Computed values

HSE06 predicts that Sn₂SSe₃ (Pm, monoclinic) has a calculated band gap of 1.24 eV.

r²SCAN predicts that NbTa₃C₄ (Pm3̄m, cubic) has a B_0 of 328 GPa.

PBEsol gives Mg₂AsO₅ (Pnnm, orthorhombic) (-1% [010] uniaxial strain) a cell volume per atom of 13.2 Å^3/atom.

PBEsol gives InBiO₃ (R32, rhombohedral) a m_e* of 0.46 m0.

As measured, Cs2HfCl6 (Fm-3m) has an optical gap of 5.6 eV (powder, photoluminescence excitation maximum of the intrinsic 375 nm emission). HSE06@PBE gives Cs2HfCl6 (Fm-3m) a calculated band gap of 5.82 eV.

r²SCAN predicts that cubic NbCaO₃ (remark: doubtful: it includes the strain energy of another functional's geometry) has a formation energy of -3.02 eV per atom.

PET-OMat-S+D3(BJ) (machine-learned potential) gives CeAg₂As₂ (P3̄m1, trigonal) (biaxially strained by -0.5% in the (101̄0) plane) a cell volume per atom of 21.1 Å^3/atom.

PET-OMat-S (machine-learned potential) gives Zn₃MgO₄ (Pmm2, orthorhombic) ((001) plane strained biaxially by -3%, remaining dimensions unchanged) an energy relative to the unstrained structure of 19.51 meV per atom and a ⟨σ_∥⟩ (tension positive) of -8.986 GPa.

HSE06@PBE gives KNaGeAs2 (Ima2) (-1.5% biaxial strain in the (001) plane, other dimensions held) a calculated min. direct gap of 1.351 eV.

EAM (force field) predicts that Al₂Cu₄Pt (R3m, rhombohedral) has a lowest zone-centre optic mode frequency (negative when imaginary) of 37.51 cm-1.

optB88-vdW gives NiIr₁₁ (P6̄m2, hexagonal) (under 2 GPa pressure) a calculated band gap of 0.00 eV.

MACE-MPA-0 (machine-learned potential) predicts that kesterite ZnAg₂SiSe₄ (+2% [100] uniaxial strain) has an energy relative to the unstrained structure of 1.014 meV per atom and a uniaxial stress (tension positive) of 0.666 GPa.

PBE+U predicts that InCoBaF₇ (C2/c, monoclinic) has a cell volume per atom of 14.8 Å^3/atom.

PBEsol predicts that VTi₅C₄ (P3̄m1, trigonal) has a cell volume per atom of 11.7 Å^3/atom.

rVV10 predicts that TiCo (P3̄m1, trigonal) has an average DOS within approximately ±0.2 eV of the Fermi level of 1.367 states/eV per atom, a spin polarisation of the electronic states near the Fermi level of -42.19 % and a highest spin moment of any atom of 1.762 μB.

PBE+D3(BJ) predicts that In4As3P (P-43m) has a cell volume per atom of 28.1 Å^3/atom.